First-principles data

Task: estimate the r²SCAN result for Cu$_2$AlSi$_2$As$_3$Se$_2$(010) surface (Imm2, #44).
Answer: specific surface energy 0.31 J/m^2

Q: What does r²SCAN give for Ta$_4$GeC$_3$ (R-3m, #166)?
A: The D$_{calc}$ is 13.49 g cm⁻³, the energy relative to competing phases is 76 meV per atom, the atomisation energy per atom is 7.87 eV atom⁻¹ and the electronic DOS g(E$_F$) is 0.46 per eV per atom.

Q: What does r2SCAN+D4 give for the holmium telluride Ho$_2$Te$_3$ (C2/m, #12) (element: Te)?
A: The surface tellurium vacancy formation energy is 3.44 eV.

Task: estimate the r²SCAN result for Ti$_3$Ge$_2$N$_2$ (P6$_3$/mmc, #194).
Answer: formation energy per atom -1.20 eV atom⁻¹

Q: What does r²SCAN give for the titanium platinum nitride Ti$_3$Pt$_2$N$_2$ (R-3m, #166) (remark: the magnetic order is undecided)?
A: The largest atomic magnetic moment is 0.15 μ_B, the J$_s$ is 0.00 T, the abs(P(E$_F$)) is 0.00 % and the ferromagnetic stabilization energy relative to the lowest competing magnetic order is -1 meV per magnetic atom.

Task: estimate the HSE06 result for LiCa$_3$SbO$_6$ (R-3c, #167).
Answer: computed E$_g$ 5.47 eV

Q: What does TASK give for La3InO6 (P21/c)?
A: The computed direct–fundamental bandgap difference (TASK) is 0.00 eV.

Q: What does r2SCANh give for huanzalaite (MgWO$_4$)?
A: The cell volume per atom is 10.8 Å3/atom.
When MgWO4 (P2/c) is measured, the volume is 11.00 Å³/atom (diffraction).